DFT results

Calculations on Cu7W6 (R-3m) (+1% [1-100] uniaxial strain) with r²SCAN yield a DOS within ~0.4 eV of E_F of 0.660 states/eV per atom, a strain-induced change in total energy of 0.524 meV atom⁻¹ and an axial stress under uniaxial loading (tensile positive) of 1.581 GPa. With HSE06, we obtain for PtCoMg4Ba2 (Pm) a DOS within ~0.4 eV of E_F of 0.495 states/eV per atom, a DOS spin polarization near E_F of -0.21 % and a largest atomic spin magnetic moment of 1.984 Bohr magnetons. With LDA, we obtain for Al6Cu5Pt (Cmmm) a DOS within ~0.4 eV of E_F of 0.234 states/eV per atom. With GGA-PBEsol, we obtain for triple perovskite Nb2CoBa3O9 (applied [0001]–[11-20] shear of +2.25%) a DOS within ~0.4 eV of E_F of 0.226 states/eV per atom, a DOS spin polarization near E_F of -95.66 %, a largest atomic spin magnetic moment of 2.582 Bohr magnetons, a strain-induced change in total energy of 1.272 meV atom⁻¹ and a τ of 1.427 GPa. In experiments on unstrained Nb2CoBa3O9 (P-3m1), the ordered moment is 0.97 μB (for Co, 0.24 K, neutron powder diffraction). With MS1, we obtain for Sn3In2S3Te3 (R3m) a DOS within ~0.4 eV of E_F of 0.258 states/eV per atom. With LDA, we obtain for AlFe3SiGe (P4/nmm) a DOS within ~0.4 eV of E_F of 0.669 states/eV per atom. Calculations on Cu7Pt5 (Cm) (keeping the Pt5Pd7 lattice) with r²SCAN yield a DOS within ~0.4 eV of E_F of 0.662 states/eV per atom. Calculations on V6PdPtSi4 (Pm) (-2% [010] uniaxial strain) with HSE12s yield a DOS within ~0.4 eV of E_F of 0.439 states/eV per atom. Calculations on Al6GaN4As3 (R3m) with r²SCAN yield a DOS within ~0.4 eV of E_F of 0.105 states/eV per atom. With r2SCAN-L, we obtain for BiSc2Sb (P6_3/mmc) a DOS within ~0.4 eV of E_F of 0.256 states/eV per atom. Calculations on SnSeS (P4/mbm) (keeping the PbSeS lattice) with HSE06 yield a DOS within ~0.4 eV of E_F of 0.033 states/eV per atom. With HSE06, we obtain for Sc2Y3SiTe5 (C2/m) (under biaxial strain of +1.6% in the (010) plane, other dimensions fixed) a DOS within ~0.4 eV of E_F of 0.269 states/eV per atom, a strain-induced change in total energy of 6.345 meV atom⁻¹ and an average of the two in-plane principal stresses (tension taken as positive) of 2.061 GPa. Calculations on Lu2MgB6 (P6_3/mmc) with WC yield a DOS within ~0.4 eV of E_F of 0.278 states/eV per atom. With N12, we obtain for Bi2CoBa (Cmcm) (non-spin-polarized) a DOS within ~0.4 eV of E_F of 0.822 states/eV per atom. With r²SCAN, we obtain for NiCo3Ru2 (Pm) (at 4.5 gigapascals) a DOS within ~0.4 eV of E_F of 1.016 states/eV per atom, a DOS spin polarization near E_F of -26.41 % and a largest atomic spin magnetic moment of 1.918 Bohr magnetons. With HSE06, we obtain for TaHfSe3Te (Pm) a DOS within ~0.4 eV of E_F of 0.355 states/eV per atom. Calculations on Mo3NbSe7Te (P3m1) (biaxially strained by -2% in the (0001) plane) with r2SCAN-L yield a DOS within ~0.4 eV of E_F of 0.324 states/eV per atom. With vdW-DF2, we obtain for FeRuN4 (P21212) a DOS within ~0.4 eV of E_F of 0.730 states/eV per atom. Calculations on Sn5S7 (P-3m1) (biaxially strained by -1.6% in the (0001) plane) with r2SCAN+rVV10 yield a DOS within ~0.4 eV of E_F of 0.353 states/eV per atom and an average of the two in-plane principal stresses (tension taken as positive) of -1.770 GPa. With r²SCAN, we obtain for ZrIr2SiGe (I4mm) (-1.5% uniaxial strain along [001]) a DOS within ~0.4 eV of E_F of 0.340 states/eV per atom, a strain-induced change in total energy of 3.336 meV atom⁻¹ and an axial stress under uniaxial loading (tensile positive) of -4.411 GPa. Calculations on Al2Ir3Ta (P6_3/mmc) with r²SCAN yield a DOS within ~0.4 eV of E_F of 0.395 states/eV per atom. With TM, we obtain for PdPt3Ge8 (Pm-3m) a DOS within ~0.4 eV of E_F of 0.483 states/eV per atom. Calculations on BiLa4Mg4P3O2 (Amm2) with r²SCAN yield a DOS within ~0.4 eV of E_F of 0.451 states/eV per atom, an arithmetic mean of the Voigt and Reuss shear moduli of 52.82 GPa, an E_VRH of 130.5 GPa, a Poisson's ratio (Voigt–Reuss–Hill average) of 0.235, a longitudinal sound speed in the polycrystalline material of 5.196 km s⁻¹ and a transverse sound velocity v_t of the polycrystalline aggregate of 3.056 km s⁻¹. Calculations on In4Al3P5Bi2 (R3m) (keeping the In4Ga3P5Bi2 lattice) with AM05 yield a DOS within ~0.4 eV of E_F of 0.337 states/eV per atom. Calculations on Al2CoSO8 (Cmmm) (under biaxial strain of +1.6% in the (001) plane, other dimensions fixed) with GGA-PBEsol yield a DOS within ~0.4 eV of E_F of 0.258 states/eV per atom, a DOS spin polarization near E_F of -58.18 %, a largest atomic spin magnetic moment of 0.668 Bohr magnetons and an average of the two in-plane principal stresses (tension taken as positive) of 6.865 GPa. Calculations on Zn4Rh8CdMgSi2 (I4/mmm) with GGA-PBEsol yield a DOS within ~0.4 eV of E_F of 0.344 states/eV per atom, an arithmetic mean of the Voigt and Reuss shear moduli of 90.20 GPa, an E_VRH of 234.6 GPa, a C11 of 305.7 GPa, a C12 of 151.3 GPa and a C13 of 148.2 GPa. With r²SCAN, we obtain for USbBi (P4/nmm) (biaxially strained by +3.6% in the (001) plane) a DOS within ~0.4 eV of E_F of 1.289 states/eV per atom, a largest atomic spin magnetic moment of 2.551 Bohr magnetons, a strain-induced change in total energy of 23.55 meV atom⁻¹ and an average of the two in-plane principal stresses (tension taken as positive) of 3.388 GPa. Calculations on TaMo3Se8 (P-6m2) (-1.6% biaxial strain in the (0001) plane) with r2SCAN+rVV10 yield a DOS within ~0.4 eV of E_F of 0.212 states/eV per atom. With GGA-PBEsol, we obtain for Ga6PtNi3La (Amm2) a DOS within ~0.4 eV of E_F of 0.413 states/eV per atom. Calculations on ReSnTeS2Se (Cm) (-3% biaxial strain in the (010) plane) with HISS yield a DOS within ~0.4 eV of E_F of 0.273 states/eV per atom. With SOGGA, we obtain for Al2Cr (Pnma) (moments aligned ferromagnetically) a DOS within ~0.4 eV of E_F of 0.553 states/eV per atom, a DOS spin polarization near E_F of -9.10 % and a largest atomic spin magnetic moment of 1.540 Bohr magnetons. Calculations on Cd3S2Te (P-3m1) with optPBE-vdW yield a DOS within ~0.4 eV of E_F of 0.201 states/eV per atom.